Calculated properties

- Ti3MoAl2(10-13) slab in P-3m1, trigonal: DFT (r2SCAN) electron work function 4.28 eV
- Ta2Co in I4/mcm, tetragonal: r2SCAN+rVV10 atomic volume 15.2 A^3/atom; vs experimental value: volume 15.49 Å³/atom (diffraction)
- La8ReZn7C8 in Cm, monoclinic: DFT (r2SCAN) formation energy per atom -0.24 eV/atom
- PbNiO3 in R3c: DFT (r2SCAN) bulk modulus B 149 GPa
- Fe14AlGe in Cmmm, orthorhombic, H in an interstitial position: DFT (r2SCAN) binding energy (BE) of one additional H atom -0.06 eV, volume change on inserting one H atom 2.0 Å3
- Cu6Cd3SnGe2S12 in I-42m, tetragonal: DFT (r2SCAN) calculated electronic band gap 0.57 eV
- BaCdS2 in Pnma, orthorhombic: r2SCAN+rVV10 calculated electronic band gap 2.12 eV
- CaYAl4 in F-43m, cubic: DFT (r2SCAN) √⟨v_F²⟩ 5.40 10⁵ m/s, ω_p (E ∥ a) 4.34 eV, Drude plasma frequency for E ∥ b 4.34 eV, Drude plasma frequency for E ∥ c 4.34 eV